Computed values

With r²SCAN, we obtain for a neutral S-on-Te antisite defect (STe) (site 1 of 2) in Pb4SSeTe2 (space group Pmm2) (32-site supercell, all Δμ = 0 relative to the elemental phases) a formation energy of -0.26 eV.
With HSE06@PBE, we obtain for GaAl4P5(100) (space group I-4) (t_film = 17.3 Å) an electron affinity χ of 4.46 eV.
Calculations on zinc-blende indium(III) antimonide(110) (t_film = 9.4 Å) with TPSS (remark: doubtful: it includes the strain energy of another functional's geometry) yield a specific surface energy of 0.34 J/m².
Calculations on copper chromium disulfide(11-20) (space group R3m) (t_film = 6.9 Å) with PBEsol+U yield a magnetic moment of 0.75 μB/atom.
With PET-OMat-S (machine-learned potential), we obtain for a 2D sheet of WVS3Te (space group Pmn21) (layer number N = 1) (remark: doubtful: it includes the strain energy of another functional's geometry) a ΔHf of -0.68 eV/atom.
With PET-OMat-S+D3(BJ) (machine-learned potential), we obtain for InGaSe2 (space group P-3m1) a stiffness matrix element C44 of 8.73 GPa and a νH of 0.277.
With optB88-vdW, we obtain for the (100) surface of CdSnO3 (space group C2/m) (11.6 Å film) an IP of 7.02 eV.
Calculations on a substitutional Ge impurity at the As site (GeAs) in CaMgAsI (space group Pmm2) (substitution level 1/8) with GGA-PBEsol yield an a-axis lattice constant of 4.528 angstrom, a b-axis lattice constant of 4.607 angstrom, a lattice parameter c of 6.864 angstrom, a mean distance between the dopant and its 4 nearest neighbours of 2.713 angstrom and a volumetric strain based on volume per atom of 0.045 %.
Calculations on FeCoPt(100) (space group Imm2) (t_film = 5.3 Å) with GGA-PBEsol yield a D(E) averaged from about 0.2 eV below to about 0.2 eV above EF of 1.088 states/eV per atom, a spin polarization near the Fermi level of -63.35 % and a maximum atom-resolved spin moment of 3.026 μB.
With GGA-PBEsol, we obtain for HfTiN2(110) (space group P4/mmm) (t_film = 8.7 Å) (remark: doubtful: it includes the strain energy of another functional's geometry) a specific surface energy of 1.68 J/m².
With DFT-LDA, we obtain for ScAlN2 (space group P-4m2) (remark: doubtful: it includes the strain energy of another functional's geometry) a ΔE_mix vs. F-43m AlN and F-43m ScN of 103.6 meV atom⁻¹.
Calculations on BaSn (space group Cmcm) with MACE-MPA-0 (machine-learned potential) yield a cell volume per atom of 39.6 Å³/atom. Experimentally, it has a volume of 38.53 Å³/atom (diffraction).
With DFT-LDA, we obtain for 2H-molybdenum ditelluride a cell volume per atom of 23.7 Å³/atom. Experimentally, MoTe2 (P63/mmc) has a volume of 24.96 Å³/atom (diffraction).
With r²SCAN, we obtain for a neutral O vacancy defect (VO) (next to 1 Ge) in HfZrSiGeO8 (space group I-4m2) (36-site supercell, all Δμ = 0 relative to the elemental phases) (remark: doubtful: it includes the strain energy of another functional's geometry) a formation energy of 3.87 eV.
Calculations on the (11-20) surface of InGaZnO4 (space group R3m) (5.0 Å film) with AM05 yield a calculated bandgap of 1.23 eV. Experimentally, bulk InGaZnO4 (phase not stated) has a band gap of 3.4 eV.
Calculations on a neutral Au-on-Li antisite defect (AuLi) in AuLiZn2 (space group Fm-3m) (32-atom supercell) with GGA-PBEsol yield a D(E) averaged from about 0.4 eV below to about 0.4 eV above EF of 0.257 states/eV per atom.